When Y3SbAsSe (C2, no. 5) is calculated with HSE06 hybrid DFT, the density of states within about 0.4 eV of the Fermi level is 0.259 states/eV per atom and the highest zone-centre vibration of the computed cell is 218.8 cm⁻¹.

When K2PbBiSb (Ima2) is calculated with r2SCAN+SOC, the density of states within about 0.4 eV of the Fermi level is 0.407 states/eV per atom.

When BaMgPdCd (Cm, no. 8) is calculated with r2SCAN meta-GGA, the density of states within about 0.4 eV of the Fermi level is 0.540 states/eV per atom and the highest zone-centre vibration of the computed cell is 254.6 cm⁻¹.

We ran r2SCAN meta-GGA on Ba3CaIr2Ag2N2 (Fmmm, no. 69) and found that its density of states within about 0.4 eV of the Fermi level is 0.372 states/eV per atom, its highest zone-centre vibration of the computed cell is 846.6 cm⁻¹ and its energy of mixing from Ba2IrAgN and Ca2IrAgN in the P4/mmm structure is 44.82 meV/atom.

When YInSc2Te2 (P4mm, no. 99) is calculated with DFT (PBEsol), the density of states within about 0.4 eV of the Fermi level is 0.878 states/eV per atom and the highest zone-centre vibration of the computed cell is 264.0 cm⁻¹.

When Co3Al (Pm-3m) is calculated with HSE06 hybrid DFT, the density of states within about 0.4 eV of the Fermi level is 0.292 states/eV per atom, the spin polarisation near the Fermi level is -8.26 %, the highest zone-centre vibration of the computed cell is 350.6 cm⁻¹ and the largest spin moment on one atom is 1.719 μB.

We ran HSE06+D3(BJ) on HfTi3S3Se5 (P3m1, no. 156) and found that its density of states within about 0.4 eV of the Fermi level is 0.133 states/eV per atom, its shear modulus (Hill average) is 36.31 GPa, its Young's modulus (Hill average) is 86.75 GPa, its elastic constant C11 is 146.1 GPa, its elastic constant C12 is 28.90 GPa and its elastic constant C13 is 12.62 GPa.

When Ta2NiAl3 (P63/mmc, no. 194) (at 5 GPa) is calculated with r2SCAN+rVV10, the density of states within about 0.4 eV of the Fermi level is 0.396 states/eV per atom.

When Hf4IrAg (P4/mmm) is calculated with mBEEF, the density of states within about 0.4 eV of the Fermi level is 0.544 states/eV per atom.

We ran PBEsol+SOC on 1T-MnSe2 and found that its density of states within about 0.4 eV of the Fermi level is 0.583 states/eV per atom, its largest spin moment on one atom is 3.020 μB and its largest orbital moment on one atom, in size is 0.034 μB. In the lab, MnSe2 (pyrite, Pa-3) shows an ordered moment of 5 μB (for Mn).

When NbRhCo2Ni2 (Imm2) is calculated with HISS, the density of states within about 0.4 eV of the Fermi level is 0.244 states/eV per atom, the spin polarisation near the Fermi level is -1.42 % and the largest spin moment on one atom is 2.217 μB.

When Pd4Ni (C2/m, no. 12) is calculated with DFT-LDA, the density of states within about 0.4 eV of the Fermi level is 1.603 states/eV per atom, the spin polarisation near the Fermi level is -29.12 % and the largest spin moment on one atom is 0.844 μB.

We ran HSE06 hybrid DFT on La2Cu2Al5Ga (Amm2, no. 38) and found that its density of states within about 0.4 eV of the Fermi level is 0.246 states/eV per atom, its shear modulus (Hill average) is 60.07 GPa, its Young's modulus (Hill average) is 145.6 GPa, its highest zone-centre vibration of the computed cell is 331.4 cm⁻¹, its energy of mixing from LaCuGa3 and LaCuAl3 in the I4mm structure is -18.49 meV/atom and its Poisson's ratio (Hill average) is 0.212.

When NbS2 (R-3m, no. 166) is calculated with rVV10, the density of states within about 0.4 eV of the Fermi level is 0.551 states/eV per atom.

When IrPb (Cmcm, no. 63) is calculated with r2SCAN meta-GGA, the density of states within about 0.4 eV of the Fermi level is 0.544 states/eV per atom and the highest zone-centre vibration of the computed cell is 165.1 cm⁻¹.

We ran r2SCAN meta-GGA on PtCoCuAl2 (Cm) and found that its density of states within about 0.4 eV of the Fermi level is 0.646 states/eV per atom and its highest zone-centre vibration of the computed cell is 406.8 cm⁻¹.

When Mo2RuIr5Al4 (I4/mmm, no. 139) is calculated with BEEF-vdW, the density of states within about 0.4 eV of the Fermi level is 0.328 states/eV per atom.

We ran r2SCAN+D3(BJ)-ATM on Ta2Pd3Ru3Si4 (I4/mmm, no. 139) and found that its density of states within about 0.4 eV of the Fermi level is 0.613 states/eV per atom and its energy of mixing from TaRu3Si2 and TaPd3Si2 in the P4/mmm structure is 49.40 meV/atom.

We ran HSEsol on LuWO4 (P2/c, no. 13) (at 20 GPa) (remark: doubtful: the run may have ended in a false, metastable or unconverged electronic or spin state) and found that its density of states within about 0.4 eV of the Fermi level is 0.220 states/eV per atom.

When WVSe3Te (P3m1, no. 156) (on the lattice of WMoSe3Te) is calculated with rVV10, the density of states within about 0.4 eV of the Fermi level is 0.338 states/eV per atom, the spin polarisation near the Fermi level is -21.96 % and the largest spin moment on one atom is 0.937 μB.

When CoMo3 (C2/m) is calculated with DFT (PBEsol), the density of states within about 0.4 eV of the Fermi level is 1.063 states/eV per atom, the spin polarisation near the Fermi level is -17.48 %, the highest zone-centre vibration of the computed cell is 268.9 cm⁻¹ and the largest spin moment on one atom is 1.087 μB.

We ran r2SCAN meta-GGA on δ1-MoN and found that its density of states within about 0.4 eV of the Fermi level is 0.544 states/eV per atom, its shear modulus (Hill average) is 178.7 GPa, its Young's modulus (Hill average) is 461.8 GPa, its elastic constant C11 is 636.8 GPa, its elastic constant C12 is 185.4 GPa and its elastic constant C13 is 238.1 GPa. Experimentally, MoN (P63mc) has a shear modulus of 190 GPa (ultrasonic sound velocities).

We ran HSE06 hybrid DFT on LuHf3Pd4 (Cm) and found that its density of states within about 0.4 eV of the Fermi level is 0.514 states/eV per atom and its energy of mixing from LuPd and HfPd in the Cmcm structure is 23.24 meV/atom.

We ran rev-vdW-DF2 on NbTaGe (Fmmm, no. 69) and found that its density of states within about 0.4 eV of the Fermi level is 0.570 states/eV per atom.